When Hf2ZrSe4Te2 [P3m1] is calculated with rev-vdW-DF2, the mean density of states in a window of roughly ±0.2 eV centred on E$_{F}$ is 0.221 states/eV per atom.

When tetragonal Pd$_{3}$Cu$_{3}$Sb$_{2}$ [I$\bar{4}$m2] (cell parameters taken from Pt$_{3}$Pd$_{3}$Sb$_{2}$) is calculated with PBEsol, the average nearest-neighbor distance is 2.754 Å and the average nearest-neighbor distance at the 12-coordinate Cu site is 2.830 Å.

When Mn2Re2O7 [I41/amd] is calculated with PBE+U, the heat of formation is -1.9 eV atom⁻¹.

When GaS [P-6m2] (+3% biaxial strain in the (0001) plane) is calculated with PBE+D3(BJ) (remark: doubtful), the low-frequency dielectric constant is 10. In experiments on unstrained GaS (P63/mmc), the static permittivity is 8.63 (average over crystal directions).

We ran PBEsol on orthorhombic PdPtMn$_{2}$ [Pmmm] (uniaxially strained by +3.6% along [100], zero transverse strain) and found that its largest atomic spin magnetic moment is 3.640 Bohr magnetons, its strain energy is 14.40 meV atom⁻¹ and its uniaxial normal stress (compression negative) is 8.881 GPa. Experimentally, unstrained PdPtMn2 (L1_0 (CuAu-I type), Pt/Pd disordered, P4/mmm) has an ordered moment of 4.093 μB (for Mn, 296 K, neutron powder diffraction).

When rock-salt LaP [Fm$\bar{3}$m] is calculated with PBEsol, the K$_{0}$ is 78 GPa. Measurements on it find a bulk modulus of 67 GPa.

We ran MACE-MPA-0 (machine-learned potential) on monoclinic Al$_{2}$Ga$_{2}$P$_{3}$Sb [Pm] and found that its K$_{0}$ is 78 GPa.

When tetragonal SnIn$_{2}$Ag$_{2}$Sb [P$\bar{4}$m2] is calculated with PBE (remark: doubtful: it includes the strain energy of another functional's geometry), the heat of formation is 0.0 eV atom⁻¹.

We ran PBEsol on rhombohedral Mn$_{2}$Cd$_{3}$Te$_{5}$ [R$\bar{3}$m] (AFM, alternating (10$\bar{1}$0) planes) and found that its calculated density is 7.117 g cm⁻³ and its average nearest-neighbor distance is 2.869 Å.

We ran PET-OMAD-S (machine-learned potential) on A15 RhNb$_{3}$ (-1.6% biaxial strain parallel to (001)) and found that its strain energy is 9.742 meV atom⁻¹ and its mean in-plane normal stress in the tension-positive convention is -6.038 GPa.

We ran MACE-MPA-0 (machine-learned potential) on wurtzite LaN (remark: doubtful: it relaxed to a cell whose proportions differ from the given one's by over 8%; without LO-TO splitting) and found that its highest-frequency Γ mode without LO–TO splitting is 323 cm-1.

We ran PBEsol on hexagonal CuAu$_{2}$ [P6$_{3}$/mmc] and found that its mean density of states in a window of roughly ±0.2 eV centred on E$_{F}$ is 0.293 states/eV per atom.